{"compound": "YNi3Al9", "space_group": "R32", "method": "r2SCAN meta-GGA", "elastic stiffness constant C11 [GPa]": 231, "elastic stiffness constant C12 [GPa]": 65.8, "elastic stiffness constant C13 [GPa]": 47.2, "elastic stiffness constant C33 [GPa]": 241, "elastic stiffness constant C44 [GPa]": 83.5, "elastic stiffness constant C14 [GPa]": 0.3}
{"compound": "hexagonal Ti4AlGeC2", "space_group": "P-6m2, no. 187", "method": "r2SCAN meta-GGA", "ρλ figure of merit along the worst transport axis [×10⁻¹⁶ Ω m²]": 25.0}
{"compound": "monoclinic potassium calcium iridium oxide K2Ca2IrO6", "space_group": "C2/m, no. 12", "method": "r2SCAN meta-GGA", "first-neighbor distance r(Ir–O) [Å]": 1.95, "first-neighbor distance r(Ca–O) [Å]": 2.31, "first-neighbor distance r(K–O) [Å]": 2.67}
{"compound": "rhombohedral Sc4IrZn2Ga intermetallic", "space_group": "R-3m, no. 166", "method": "r2SCAN meta-GGA", "main component Vzz of the EFG tensor at Zn [×10²¹ V/m²]": 0.57, "EFG asymmetry parameter η at the Zn site": 0.00, "magnitude of the Zn quadrupole coupling constant [MHz]": 1.69, "highest NQR transition frequency for Zn [MHz]": 0.508, "main component Vzz of the EFG tensor at Ga [×10²¹ V/m²]": -1.95, "EFG asymmetry parameter η at the Ga site": 0.00}
{"compound": "tetragonal ordered MgGa0.5Al4.5", "space_group": "P4/mmm, no. 123", "method": "r2SCAN meta-GGA", "formation energy from the elements [eV per atom]": 0.0}
{"compound": "tetragonal V2PdPt9 intermetallic", "space_group": "P4/mmm, no. 123", "method": "r2SCAN meta-GGA", "formation energy from the elements [eV per atom]": -0.4}
{"compound": "Mn2CrNpO8", "space_group": "Cmm2", "method": "r2SCAN+U shifted to the HSE06 gap", "calculated absorption onset relative to the band gap [eV]": 0.06, "absorption threshold for vertical transitions at α = 10 μm⁻¹ [eV]": 2.00, "589 nm absorption coefficient due to k-conserving transitions [per μm]": 9.0, "maximum theoretical PV efficiency for a 0.5-micrometer-thick absorber (direct absorption only) [%]": 21.9}
{"compound": "triclinic (C6H12N10)Cl2", "space_group": "P-1, no. 2", "method": "r2SCAN+rVV10", "atomic volume [A^3/atom]": 10, "expt.": "volume = 10.36 Å³/atom (293 K, diffraction)"}
{"compound": "Sc4RhPd3", "space_group": "P4/mmm", "method": "r2SCAN meta-GGA", "bare intraband plasma frequency ħω_p [eV]": 5.87, "lowest plasmon energy [eV]": 10.87, "Q_LSP (−ε′/ε″) at 633 nm": 0.58, "absorptance averaged over the solar spectrum in the opaque limit [%]": 38, "fraction of daylight transmitted by a 10-nm-thick film [%]": 53, "width of the hyperbolic frequency range [eV]": 0.00}
{"compound": "CeBi2O4Te", "space_group": "P4/mmm", "method": "r2SCAN+U", "bare intraband plasma frequency ħω_p [eV]": 1.34, "minimum Drude plasma frequency over polarization directions [eV]": 0.06, "lowest plasmon energy [eV]": 5.37, "absorptance averaged over the solar spectrum in the opaque limit [%]": 68, "fraction of daylight transmitted by a 10-nm-thick film [%]": 50, "width of the hyperbolic frequency range [eV]": 0.06}
{"compound": "AgFeCr2O8", "space_group": "P-3m1", "method": "r2SCAN+U", "mean Bader effective charge QB of Ag [e]": 0.82, "mean Bader effective charge QB of Fe [e]": 2.05, "mean Bader effective charge QB of Cr [e]": 2.22, "mean Bader effective charge QB of O [e]": -0.92}
{"compound": "TiNiB3", "space_group": "Cmcm", "method": "r2SCAN meta-GGA", "Ti 3d partial density of states at the Fermi level per eV per Ti atom": 0.57, "Ni 3d partial density of states at the Fermi level per eV per Ni atom": 0.57, "B 2p partial density of states at the Fermi level per eV per B atom": 0.13}